{"formula": "monoclinic calcium arsenide (Ca5As8)", "sg": "C2/m, no. 12", "xc": "PET-OMAD-S+D3(BJ) (machine-learned potential)", "formation energy from the elements [eV atom⁻¹]": -0.84}
{"formula": "Fr2NaGaCl3F3", "sg": "Fmm2", "xc": "r²SCAN", "formation energy from the elements [eV atom⁻¹]": -2.40}
{"formula": "cubic N2 P1 Tl1", "sg": "Fd-3m, no. 227", "xc": "rVV10", "formation energy from the elements [eV atom⁻¹]": -0.05}
{"formula": "orthorhombic Au-Ag compound Au3Ag4", "sg": "Immm, no. 71", "xc": "LDA", "remark": "doubtful: it includes the strain energy of another functional's geometry", "formation energy from the elements [eV atom⁻¹]": -0.03}
{"formula": "tetragonal Ag2 Cu1 Sb1 Te4", "sg": "I-42m, no. 121", "xc": "PBEsol+D3(BJ)", "remark": "doubtful: it includes the strain energy of another functional's geometry", "formation energy from the elements [eV atom⁻¹]": 0.15}
{"formula": "tetragonal Ge1 P4 Si1 Zn2", "sg": "I-42m, no. 121", "xc": "TM", "remark": "doubtful: it includes the strain energy of another functional's geometry", "formation energy from the elements [eV atom⁻¹]": -0.17}
{"formula": "orthorhombic As2 Ge2 O1", "sg": "Cmc2_1, no. 36", "xc": "LDA", "formation energy from the elements [eV atom⁻¹]": -0.42}
{"formula": "tetragonal S1 Se2 Te2 Zn5", "sg": "I4mm, no. 107", "xc": "PBEsol", "formation energy from the elements [eV atom⁻¹]": -0.33}
{"formula": "cubic Cu-Ag compound Cu5Ag", "sg": "F-43m, no. 216", "xc": "LDA", "formation energy from the elements [eV atom⁻¹]": 0.13}
{"formula": "K4ZnSb2", "sg": "R-3m", "xc": "PET-OMAD-S+D3(BJ) (machine-learned potential)", "formation energy from the elements [eV atom⁻¹]": -0.38}
{"formula": "monoclinic lithium silver lanthanum oxide (LiAg2La3O6)", "sg": "C2/m, no. 12", "xc": "MACE-MPA-0 (machine-learned potential)", "formation energy from the elements [eV atom⁻¹]": -2.54}
{"formula": "B2CTe", "sg": "I-42d", "xc": "LDA", "formation energy from the elements [eV atom⁻¹]": 0.44}
{"formula": "tetragonal sodium zirconium chloride (Na2ZrCl6)", "sg": "I4/m, no. 87", "xc": "PBEsol", "formation energy from the elements [eV atom⁻¹]": -1.85, "measured": "Na2ZrCl6 (P-3m1): formation enthalpy -1835 kJ/mol, or -2.113 eV/atom (298 K)"}
{"formula": "tetragonal Pd-Pt-Al compound PdPt2Al3", "sg": "P4/mmm, no. 123", "xc": "OFR2", "formation energy from the elements [eV atom⁻¹]": -0.91}
{"formula": "monoclinic calcium zinc nitride (Ca2ZnN2)", "sg": "C2/m, no. 12", "xc": "optB88-vdW", "formation energy from the elements [eV atom⁻¹]": -1.04, "measured": "Ca2ZnN2 (I4/mmm): formation enthalpy -379 kJ/mol (298 K, calorimetry)"}
{"formula": "cubic Y-Ti-Al compound YTiAl4", "sg": "F-43m, no. 216", "xc": "PBEsol", "formation energy from the elements [eV atom⁻¹]": -0.40}